Computed values

1. L10 AuAg (P4/mmm), (101) surface, 7.2 Å film: EAM (force field) surface energy σ 0.95 J/m²
2. tetragonal MoGeSi (No. 107), (110)-oriented surface, 4.6 Å film: GGA-PBEsol workfunction 4.31 eV
3. InGa4P3As2 (Cm): DFT-LDA directionally averaged hole effective mass (harmonic mean) 0.115 m0
4. Zn4Se3S (P-43m): GGA-PBEsol volume per atom 21.6 Å³/atom
5. Al6Co, (001) thin film, about 13 Å thick, with Ga for the outermost Al: r²SCAN average DOS within approximately ±0.2 eV of the Fermi level 0.432 states/eV per atom
6. Ni2GeSi, (001) thin film, about 12 Å thick (on the ordered crystal's own axes), with Hf for the outermost Ge: GGA-PBE theoretical band gap 0.00 eV
7. monoclinic SnGe7SSe5Te2 (No. 6): rev-vdW-DF2 calculated density 5.475 g cm⁻³, ⟨dNN⟩ 2.602 Å, cell length a 8.750 Å, unit cell dimension b 3.998 Å, c 12.11 Å, β (conventional cell) 110.5 deg
8. GeSb2Se2Te2 (Cm): HSE (remark: doubtful: the step to a band edge, which was taken from another method's bands, may not hold here) theoretical lowest direct band-gap energy E_dir 0.298 eV
9. In2GaP3 (P3m1), (11-20) surface, 8.1 Å film: DFT-LDA electron affinity χ 4.25 eV
10. wurtzite zinc sulfide, (11-20)-oriented surface, 7.7 Å film: GGA-PBEsol (remark: doubtful: it includes the strain energy of another functional's geometry) surface energy σ 0.46 J/m²
11. orthorhombic aluminum tantalate (No. 65), substitutional Si on the Al site, 1 in 4: r²SCAN ΔE_sub 1.91 eV
12. trigonal SnSi4C5 (No. 156), substitutional In on the Sn site, 1 in 4: GGA-PBEsol (remark: doubtful) ΔE_sub 0.70 eV
13. CdCl2-type CoCl2 (R-3m): r²SCAN net spin moment 1.00 Bohr magnetons per atom
14. BiSb3S3Te3, neutral S vacancy (next to 2 Bi and 1 Sb) in a sheet, 20-atom cell: GGA-PBEsol theoretical max. energy gap near EF 0.533 eV, theoretical gap between the highest occupied and lowest unoccupied levels 0.533 eV
15. orthorhombic WTiSi4 (No. 38): GGA-PBEsol heat of formation -0.32 eV atom⁻¹
16. monoclinic CuCoTe4 (No. 14), (001)-oriented surface, 9.5 Å film: GGA-PBE workfunction 4.54 eV
17. Si2CO2 (I-4m2), sheet, 1 layer: PBE+D3(BJ) ionization energy 7.12 eV
18. MgAg3 (I4/mmm): revPBE+D3(BJ) average DOS within approximately ±0.2 eV of the Fermi level 0.280 states/eV per atom, mean carrier speed at the Fermi energy 13.18 10⁵ m/s
19. 4H-germanium (No. 194), (0001)-oriented surface, 13.3 Å film, hydrogen-capped: HSE electron affinity χ 3.91 eV
20. orthorhombic CuBa2O3 (No. 71), (001)-oriented surface, 13.0 Å film: PET-OMat-S (machine-learned potential) surface energy σ 0.37 J/m²
21. MgZn2O3 (P3m1), neutral Zn vacancy (site 4 of 4), 36-atom cell: GGA-PBE mean radial shift ⟨Δr⟩ of the defect's first neighbours (negative if inward) 0.278 Å, maximum host-atom displacement 0.317 Å
22. hexagonal molybdenum phosphide (No. 187), (11-20)-oriented surface, 6.4 Å film: r²SCAN workfunction 4.60 eV
23. hexagonal Ti6BSi2 (No. 189): GGA-PBEsol heat of formation -0.71 eV atom⁻¹
24. monoclinic Ti2HfN3 (No. 10), substitutional C on the N site (site 2 of 4), 8.33% C: GGA-PBE cell length a 5.354 Å, unit cell dimension b 3.103 Å, c 7.556 Å, doped-site bond distance d_avg, averaged over the 6 nearest neighbours 2.198 Å, lattice volume change on a per-atom basis 0.553 %
25. zinc-blende indium phosphide, (110)-oriented surface, 16.6 Å film: GGA-PBEsol ⟨dNN⟩ 2.528 Å, film thickness measured between the outermost atomic centers 15.02 Å, minimum interatomic distance 2.508 Å
26. orthorhombic Ti6NbTaSi8 (No. 69): GGA-PBE average DOS within approximately ±0.4 eV of the Fermi level 0.610 states/eV per atom, energy of mixing ΔE_mix (reference states: NbTi3Si4 and TaTi3Si4, both in space group Pmmm) -0.024 meV/atom
27. fluorite-type CoSi2 (Fm-3m), (111) surface, 15.5 Å film: GGA-PBE workfunction 5.09 eV; vs experiment: CoSi2 (Fm-3m): work function 4.77 eV (photoemission in ultrahigh vacuum)
28. r-BN (R3m): r2SCAN+rVV10 cell length a 2.500 Å, c 9.759 Å; vs experiment: a = 2.504, c = 10 Å (r-BN, 298 K, X-ray structural analysis)
29. alpha-cristobalite SiO2 (P41212), (001) surface, 8.9 Å film: LAK ionization energy 8.47 eV; vs experiment: SiO2 (amorphous): ionisation energy 9.4 eV
30. InAlN2 (P3m1), (11-20) surface, 8.3 Å film: PBE+D4 ionization energy 5.31 eV
31. HfTe2 (P-3m1), neutral Hf interstitial, under +1.2% of biaxial strain in the (0001) plane, 27-atom cell, Te-rich: PBE+D3(BJ) energy of formation 1.92 eV
32. tetragonal GaIn3Te4 (No. 121): GGA-PBEsol heat of formation -0.26 eV atom⁻¹